Calculated properties

At the PET-OMAD-S (machine-learned potential) level, PbFCl [F-43m] shows a mean atomic volume of 23 Å^3/atom. Experimentally, PbFCl (P4/nmm) has a volume of 20.40 Å³/atom (diffraction).